compound  symmetry  case  method  remark  result  experiment
ordered Cd0.25Hg0.75F2  Pm, no. 6  -  GGA-PBEsol  doubtful  mean electronic relative permittivity 4.046; long-wavelength refractive index (mean over directions) 2.011  -
SnAl2Se  I-42d, no. 122  +3% biaxial strain in the (110) plane, other dimensions held  GGA-PBEsol  doubtful  mean electronic relative permittivity 14.43; long-wavelength refractive index (mean over directions) 3.799  -
Zr2AuAg  Cmmm  on the lattice of Zr2AuZn  HSE  -  theoretical band gap 0.00 eV  -
Al2MoW3C2  P3m1, no. 156  -  GGA-PBEsol  -  formation energy -0.08 eV per atom  -
In4CdSb4S  R3m, no. 160  -  r2SCAN+D3(BJ)+SOC  -  formation energy -0.30 eV per atom  -
Lu2SbTe  R3m, no. 160  -  mBEEF  doubtful: the cell isn't fully relaxed  formation energy -1.11 eV per atom  -
InRu3Sc2  Cmmm, no. 65  -  HSE  -  theoretical band gap 0.00 eV  -
molybdenum dinitride (MoN2)  P63/mmc, no. 194  +1.2% uniaxial strain along [11-20]  HSE  -  theoretical band gap 1.50 eV  -
ordered Ta1.5Nb0.5W  P4/mmm, no. 123  -  r²SCAN  -  density 16.13 g/cm³; mean distance to the nearest neighbour 2.796 Å; lattice constant a 3.240 Å; lattice constant c 9.837 Å; mean distance from the Nb site to its 8 nearest neighbours 2.867 Å  -
Mg2CaPAs  Cm, no. 8  -  vdW-DF  -  theoretical band gap 1.55 eV  -
cadmium telluride (CdTe)  P63/mmc, no. 194  -  r²SCAN  -  volume 28.6 Å³ per atom  CdTe (F-43m): volume 34.01 Å³/atom (diffraction)
MgTaN2  R-3m  -  r2SCAN+SOC  -  volume 10.4 Å³ per atom  -
gamma-tellurium dioxide  P212121, no. 19  +3% shear strain between [010] and [001]  optB88-vdW  doubtful: it relaxed to a cell whose proportions differ from the given one's by over 8%  theoretical band gap 2.73 eV  unstrained TeO2 (α, P41212): optical gap 3.75 eV
AuMgRbSe2  P2/c, no. 13  -  r2SCAN+D3(BJ)+SOC  -  volume 27.5 Å³ per atom  -
Pt2TiSc  P4/mmm, no. 123  -  PET-OMat-S (machine-learned potential)  -  volume 17.2 Å³ per atom  -
MoTi3N4  Pmmm  -  LDA  -  density of states within about 0.2 eV of the Fermi level 0.514 states/eV per atom  -
Cs2PoI6  I4/m, no. 87  -  vdW-DF  -  formation energy -1.32 eV per atom  -
Zn2SrBaSiGe  P3m1, no. 156  -  vdW-DF2  -  formation energy -0.52 eV per atom  -
CuNaF2  P63/mmc, no. 194  -  r²SCAN  -  density 4.529 g/cm³; mean distance to the nearest neighbour 2.243 Å; lattice constant a 3.089 Å; lattice constant c 11.05 Å; mean distance from the Cu site to its 6 nearest neighbours 2.283 Å  -
La3Si2N3O4  I-4m2, no. 119  -  r²SCAN  -  formation energy -2.42 eV per atom  -
yttrium hexaboride (YB6)  Pm-3m, no. 221  -  HSE  -  lowest optical phonon at the zone centre (negative if imaginary) 122.3 cm⁻¹  -
CuRhPt4Al6  I4/mmm  -  GGA-PBEsol  -  formation energy -0.83 eV per atom  -
PbTaSe2  P-6m2, no. 187  -  PET-MAD-S 1.6 (machine-learned potential)  -  volume 24.8 Å³ per atom  volume 23.96 Å³/atom (diffraction)
AlZnRhIr  F-43m, no. 216  -2.4% biaxial strain in the (110) plane  HSEsol+SOC  -  volume 12.6 Å³ per atom  -